Simulation summary

Compound  Space group  Case  Theory  Atomic volume [Å³ per atom]  experimental value
RuNiSi4  R-3m  -  PET-OMat-S (machine-learned potential)  14.3  -
Mg2 O6 Sn1 Ti1  P4/mmm  at 3 GPa  PBEsol+U  11.9  -
AlB2-type ZrB2  P6/mmm  -3.6% biaxial strain in the (0001) plane  PET-MAD-S 1.6 (machine-learned potential)  9.8  unstrained ZrB2 (P6/mmm): volume = 10.18 Å³/atom (diffraction)
cubic Rb3Bi  -  -1.6% uniaxial strain along [110]  PET-OMAD-S (machine-learned potential)  44.2  -
Al1 Cu1 Ni1  I4mm  -2% biaxial strain in the (100) plane  PET-OMat-S (machine-learned potential)  12.0  -
Al1 N4 Sc2 Y1  Pmmm  at 5 GPa  DFT-PBEsol  11.1  -
L21 ScAg2In  -  -  revTPSS  18.7  volume = 18.97 Å³/atom (diffraction)
Ac4 Ge2 Hg1 Li1  R-3m  +2% uniaxial strain along [0001]  PET-MAD-S 1.6 (machine-learned potential)  30.7  -
Be1 Se2 Zn1  P3m1  -  DFT-PBE  20.4  -
In3 Li2 Pb1 Sn2  Pmmm  +0.75% biaxial strain in the (001) plane  PW91  25.6  -
ordered Sn0.25Si0.75C  P3m1  +2.25% biaxial strain in the (0001) plane  GFN1-xTB (tight binding)  12.2  -
N6 Nb1 Ta5  Cm  +3% uniaxial strain along [100]  DFT-PBEsol  11.4  -
YGaAlN3  Cm  -  PET-OMat-S (machine-learned potential)  13.1  -
ordered Mg0.5Zn0.5O  P3m1  -0.8% uniaxial strain along [11-20]  PET-OMAD-S (machine-learned potential)  11.8  -
Br6 Cd1 Hg1 K2  P4/mmm  at 4.5 GPa  MACE-MPA-0 (machine-learned potential)  30.8  -
fcc metallic silver  -  -  DFT-PBEsol  16.6  volume = 16.87 Å³/atom (diffraction)
Al1 Ga2 O6 Sc1  R3  +1.5% biaxial strain in the (0001) plane  MACE-MPA-0 (machine-learned potential)  10.3  -
VTiCN  R3m  -1.5% uniaxial strain along [0001]  GFN1-xTB (tight binding)  8.7  -
Al1 In1 O3  R3c  +2% uniaxial strain along [1-100]  DFT-PBEsol  10.3  -
Al4 Cu1 Ni1 Rh1 Ru1  Pmm2  -  DFT (r2SCAN)  12.8  -
Ni3 Pt1 Si4  Pm  -0.75% biaxial strain in the (001) plane  DFT (r2SCAN)  12.6  -
C3 Ge2 Pb1  P3m1  -1.5% uniaxial strain along [0001]  DFT-PBEsol  14.1  -
BiScO3  Pm-3m  at 5 GPa  SevenNet-0 (machine-learned potential)  13.1  BiScO3 (C2) at ambient pressure: volume = 13.73 Å³/atom (diffraction)
F1 H2 In1  P4/mmm  -  DFT-PBEsol  15.3  -